First-principles data

Crystal & Symmetry & observed & Theory & Volume [Å³/atom] \\
\hline
monoclinic Pd$_8$Ga$_2$Ge & #12 & - & DFT (r2SCAN) & 15.2 \\
trigonal Rb$_3$CaV$_2$F$_9$ & #164 & - & r2SCAN+U & 15.6 \\
La6IrIn3 & Pnnm & - & DFT (r2SCAN) & 31.6 \\
Rb2PoBr2Cl4 & I4/m & - & r2SCAN+rVV10 & 31.8 \\
tetragonal PaTcPO & #129 & - & DFT (r2SCAN) & 15.3 \\
tetragonal BiPaSi$_2$O$_8$ & #119 & - & DFT (r2SCAN) & 12.8 \\
Mn3Rh4Cu & Pmmm & - & DFT (r2SCAN) & 13.6 \\
tetragonal ordered LaNi$_2$Sb$_{0.5}$P$_{1.5}$ & #115 & - & DFT (r2SCAN) & 16.6 \\
YSc5Au6 & Immm & - & DFT (r2SCAN) & 20.0 \\
orthorhombic ZrAl$_2$Si & #63 & - & DFT (r2SCAN) & 16.6 \\
monoclinic Fr$_2$H$_2$Po & #15 & - & r2SCAN+rVV10 & 38.0 \\
monoclinic VPd$_8$Al$_2$ & #12 & - & DFT (r2SCAN) & 14.6 \\
monoclinic La$_3$Co$_3$Sb & #11 & - & DFT (r2SCAN) & 24.9 \\
monoclinic Nb$_9$O$_{21}$(AsO$_4$) & #5 & - & DFT (r2SCAN) & 13.6 \\
monoclinic Na$_2$CaNpSe$_4$ & #10 & - & r2SCAN+rVV10 & 25.7 \\
orthorhombic ZnSnSbAs & #24 & - & r2SCAN+rVV10 & 27.9 \\
Ba2Nd2Fe4O11 & Cmmm & Ba2Nd2Fe4O11 (Pmna): volume 12.74 Å³/atom (diffraction) & r2SCAN+U & 12.8 \\
Cu2SiTe3 & Fdd2 & - & r2SCAN+rVV10 & 25.6 \\
tetragonal Ta$_2$Nb$_2$Tc & #139 & - & DFT (r2SCAN) & 17.1 \\
monoclinic ordered BaAg$_3$In$_{0.5}$Al$_{0.5}$ & #12 & - & DFT (r2SCAN) & 26.4 \\
IrNb3Te6 & P6322 & - & DFT (r2SCAN) & 24.3 \\
tetragonal ZnAu$_2$SnTe$_4$ & #121 & - & r2SCAN+rVV10 & 31.0 \\
orthorhombic NbIrZn$_2$ & #59 & - & DFT (r2SCAN) & 15.2 \\
tetragonal Mg$_2$Rh$_5$SnP$_2$ & #127 & - & DFT (r2SCAN) & 15.1 \\